First-principles data

In experiments on CdO (Fm-3m), the volume is 12.95 Å³/atom (diffraction). Within vdW-DF-cx, B1 cadmium(II) oxide is found to have an average volume per atom of 13.0 A^3/atom.
As measured, MgLa (Pm-3m) has a volume of 31.17 Å³/atom (diffraction). Within PBEsol, MgLa [Imma] is found to have an average volume per atom of 29.2 A^3/atom.
Experimentally, Sb2Se3 (Pnma) has a volume of 27.09 Å³/atom (diffraction). Within LDA, orthorhombic antimony(III) selenide is found to have an average volume per atom of 26.1 A^3/atom.
Within LDA, Cs₃SeO₄H [P-43m] is found to have an average volume per atom of 23.2 A^3/atom.
Within SevenNet-l3i5 (machine-learned potential), Ti₂N₂O [I4/mmm] is found to have an average volume per atom of 14.4 A^3/atom.
When ZnSe (F-43m) is measured, the volume is 22.76 Å³/atom (diffraction). Within PET-OMat-S (machine-learned potential), zinc(II) selenide [P4₂/mnm] is found to have an average volume per atom of 24.9 A^3/atom.
B₄P₂NSb [P-4m2] was studied in PET-OMat-S (machine-learned potential), where its average volume per atom equals 11.7 A^3/atom.
FeInBaF₆ [P3m1] was studied in HSE06, where its average volume per atom equals 15.5 A^3/atom.
Y2NBi [P4/nmm] (+2% biaxial strain in the (110) plane) was studied in optB86b-vdW, where its average volume per atom equals 23.9 A^3/atom.
Zn₃Cd₃SeTe₅ [P3m1] was studied in r2SCAN, where its average volume per atom equals 30.8 A^3/atom.
CoRuW₆ [Pm-3] was studied in PBEsol, where its average volume per atom equals 14.8 A^3/atom.
HgCs₂Br [Cmcm] was studied in BEEF-vdW, where its average volume per atom equals 56.0 A^3/atom.